As measured, Ni (Fm-3m) has a mean surface energy of 1.94 J/m² (at melting point, in vacuum, zero creep). Within GGA-PBEsol, a (0 0 1)-oriented fcc Ni surface (film 8.7 angstroms in thickness) is found to have a γ_surf of 2.68 J/m².
An ultrathin sheet of HfZrS4 (C2/m) (N = 2 layers) was studied in PBE+D3(BJ), where its ⟨d_NN⟩ equals 2.545 Å, its thickness d from the bottommost to the topmost atom equals 8.687 Å and its mean interlayer d-spacing equals 5.766 Å.
The (11-20) surface of SrPtAs (P63/mmc) (4.3 Å film) was studied in LDA, where its work function φ equals 3.74 eV.
Within GGA-PBE, ThCr2Si2-type BaPd2As2 (I4/mmm) is found to have a DOS within ~0.2 eV of E_F of 0.426 states/eV per atom.
Within GGA-PBE, Sn substituting for In in zinc-blende InSb (F-43m) (1 in 16) is found to have a theoretical highest occupied to lowest unoccupied eigenvalue gap of 0.000 eV.
Within GGA-PBE, the (10-10) surface of NaHg2 (P6/mmm) (13.5 Å film) is found to have a γ_surf of 0.38 J/m².
As measured, bulk MgSiAs2 (I-42d) has a band gap of 1.83 eV. a (1 1 0)-oriented chalcopyrite MgSiAs2 surface (film 8.4 angstroms in thickness) was studied in HSEsol, where its theoretical direct band gap equals 1.551 eV.
Bi on the Mg site (Bi_Mg) (next to 4 S) in Cd2Mg2S3Se (Pmm2) (doped with 25% bismuth) was studied in LDA, where its a-axis lattice constant equals 4.128 Å, its cell parameter along the b axis equals 4.146 Å, its unit-cell edge length c equals 11.59 Å, its mean dopant–neighbour distance over the 4 closest atoms equals 2.791 Å and its change in average atomic volume equals 4.316 %.
Within r²SCAN+rVV10, the (010) surface of Fe6Co5Ni (Cmmm) (17.8 Å film) is found to have a net spin moment of 2.33 μB per atom.
An ultrathin sheet of Sn4S3Se (Pm) (N = 2 layers) was studied in rev-vdW-DF2 (remark: doubtful), where its cleaving energy equals 0.47 J/m².
Within rSCAN, AlBN2 (R3m) (remark: doubtful: it includes the strain energy of another functional's geometry) is found to have a ΔE_f of -1.15 eV/atom.
Rb2SnF6 (P-3) was studied in GGA-PBE, where its a-axis lattice constant equals 6.181 Å and its unit-cell edge length c equals 4.955 Å.
Within HSE, an ultrathin sheet of TiIrBr6 (C2) (1-layer-thick film) is found to have a highest spin moment of any atom of 0.929 Bohr magnetons.
Within LDA, Ga2BSb3 (Cc) is found to have a crystal density of 6.014 g/cm3, a ⟨d_NN⟩ of 2.378 Å, an a-axis lattice constant of 7.030 Å, a cell parameter along the b axis of 12.26 Å, a unit-cell edge length c of 6.979 Å and a lattice angle β of the conventional cell of 108.8 °.
Within GGA-PBE, Rb2KAuO (P4/mmm) (remark: doubtful: the gap is so narrow that the bands may be inverted) is found to have a hole conductivity effective mass (directional harmonic mean) of 1.679 m0.
GaAl5As6 (Cm) was studied in GGA-PBE, where its mean interatomic distance between aluminum and its 4 nearest neighbouring atoms equals 2.484 Å.
Within BLYP, the (11-20) surface of InGaAs2 (P3m1) (10.3 Å film) (remark: doubtful: it includes the strain energy of another functional's geometry) is found to have a γ_surf of 0.27 J/m².
A (110) film of ThSiO4 (about 13 Å thick) was studied in LDA, where its EA equals 3.15 eV.
Vanadium on the Ta site in TaMoS2Te2 (P-6m2) (substituted fraction x = 1/4) was studied in SevenNet-l3i5 (machine-learned potential) (remark: doubtful: it includes the strain energy of another functional's geometry), where its substitution energy equals -0.35 eV.
Within GGA-PBEsol, HgZnS2 (R3m) is found to have an a-axis lattice constant of 3.954 Å, a unit-cell edge length c of 19.68 Å, a crystal density of 6.170 g/cm3, a ⟨d_NN⟩ of 2.375 Å and a shortest interatomic distance of 2.304 Å.
An ultrathin sheet of Mo4Se5STe2 was studied in r²SCAN, where its mixing enthalpy ΔH_mix with respect to Mo2S3Te and Mo2Se3Te in the same 2D structure equals 1.558 meV per atom.
a (11-20)-oriented MnAsO3 surface (R3m) (film 10.9 angstroms in thickness) was studied in GGA-PBEsol, where its γ_surf equals 0.65 J/m².
a (11-20)-oriented MgSnN2 surface (R3m) (film 5.1 angstroms in thickness) was studied in r²SCAN (remark: doubtful: it includes the strain energy of another functional's geometry), where its γ_surf equals 1.59 J/m².
Within GGA-PBE, a (1 0 0)-oriented Ga4AlSb5 surface (Imm2) (film 4.4 angstroms in thickness) is found to have a ⟨d_NN⟩ of 2.639 Å, a height difference between the highest and lowest nuclei in the film of 2.780 Å and a shortest interatomic distance of 2.637 Å.
Within BLYP, a neutral Ca interstitial in CaAgP (P-62m) (27-atom cell) is found to have a theoretical largest spacing between adjacent energy levels near the Fermi level of 0.364 eV and a theoretical highest occupied to lowest unoccupied eigenvalue gap of 0.364 eV.
Br on the Se site (Br_Se) in HfSeTe (P3m1) (substituted fraction x = 1/9) was studied in GGA-PBEsol, where its DOS within ~0.4 eV of E_F equals 0.260 states/eV per atom.
As on the Si site (As_Si) (next to 2 Nb, 4 Si and 2 Ti) in Ti3NbSi8 (Amm2) (doped with 12.5% arsenic) was studied in LDA, where its DOS within ~0.4 eV of E_F equals 0.432 states/eV per atom.
Within GGA-PBE, CSi3 (C2/m) is found to have a DOS within ~0.4 eV of E_F of 0.144 states/eV per atom.
Within PET-MAD-S 1.6+D3(BJ) (machine-learned potential), BiIn2SbTe6 (Cm) is found to have a ΔE_f of -0.32 eV/atom.
Experiment gives CeAlSi (I41md) an ordered moment of 1.2 μB (single crystal, for Ce, 1.4 K, single-crystal neutron diffraction). Within GGA-PBEsol, CeAlSi (I4_1md) is found to have a DOS within ~0.2 eV of E_F of 2.002 states/eV per atom, a spin polarization near E_F of 70.49 % and a highest spin moment of any atom of 0.692 Bohr magnetons.
A neutral N vacancy (V_N) (site 1 of 8) in GeSi5N8 (Pm) (simulation box of 28 atoms) was studied in GGA-PBE, where its highest spin moment of any atom equals 0.210 Bohr magnetons.
When LaScO3 (Pnma) is measured, the refractive index is 2.11 (film, ellipsometry at 400 nm). Within GGA-PBEsol, LaScO3 (R-3c) is found to have a mean clamped-ion dielectric constant of 5.116, a polarization-averaged long-wavelength refractive index of 2.262 and a birefringence Δn (n_e − n_o) of -0.112.